Computed values

Q: What does r²SCAN+D3(BJ) give for NbBiO4 (#36) (+2.25% [010] uniaxial strain, lateral dimensions fixed)?
A: The calculated band gap is 2.73 eV.
Experimentally, unstrained NbBiO4 (phase not stated) has a band gap of 2.6 eV.

Q: What does r²SCAN+rVV10 give for FeNb5 (#123) ((001)-plane biaxial strain: +1.6%, cell clamped out of plane)?
A: The net magnetic moment is 0.11 μB per atom.

Task: estimate the r²SCAN+rVV10 result for Au8MnTiSc2 (#139).
Answer: volume 17.3 Å³ per atom

Q: What does PET-MAD-S 1.6 (machine-learned potential) give for GaAl2PAs2 (I-4m2) (+2% uniaxial strain along [001])?
A: The volume is 22.2 Å³ per atom.

Task: estimate the DFT (r2SCAN) result for Na3KN4Cl2 (#8).
Answer: mean distance from K to its 8 nearest neighbours 2.910 Å and mean distance from Na to its 8 nearest neighbours 2.741 Å

Q: What does DFT-PBEsol give for Ga4HgSb4Te (#160)?
A: The volume is 29.6 Å³ per atom.

Task: estimate the optPBE-vdW result for In2BNP2 (Cm).
Answer: volume 17.7 Å³ per atom

Q: What does r²SCAN+SOC give for La3NAs2 (#71)?
A: The density of states within about 0.2 eV of the Fermi level is 0.083 states/eV per atom.

Task: estimate the vdW-DF result for Sr3FeNb2O9 (P-3m1) (remark: doubtful: it includes the strain energy of another functional's geometry).
Answer: formation energy -3.04 eV per atom

Task: estimate the DFT-PBEsol result for Al3Fe2Mn (#123).
Answer: elastic constant C13 138.7 GPa, elastic constant C33 249.9 GPa, elastic constant C44 144.6 GPa, largest spin moment on one atom 2.158 μB, Poisson's ratio (Hill average) 0.260 and longitudinal speed of sound in a polycrystal 7.319 km/s

Task: estimate the r²SCAN+SOC result for Nb3Ti3C4N2 (#99).
Answer: density of states within about 0.4 eV of the Fermi level 0.364 states/eV per atom

Task: estimate the DFT-PBEsol result for PbCs2I2At2 (#139) (external pressure of 1.5 GPa) (remark: without LO-TO splitting).
Answer: highest zone-center phonon frequency 122 cm⁻¹

Q: What does SevenNet-0 (machine-learned potential) give for NiPt2Co (#12)?
A: The highest zone-centre vibration of the computed cell is 204.9 cm⁻¹.

Task: estimate the rSCAN result for Heusler AlCo2Nb (#225) (+0.8% isotropic strain within the (001) plane).
Answer: net magnetic moment 0.50 μB per atom
In the lab, unstrained AlCo2Nb (L2_1, Fm-3m) shows a saturation moment per atom of 0.338 μB.

Task: estimate the r²SCAN+D3(BJ) result for Al2SrTe4 (#97).
Answer: volume 32.9 Å³ per atom

Task: estimate the SevenNet-l3i5 (machine-learned potential) result for CaMn2Ge2 (Fmmm).
Answer: volume 17.6 Å³ per atom
Experimentally, CaMn2Ge2 (I4/mmm) has a volume of 18.92 Å³/atom (diffraction).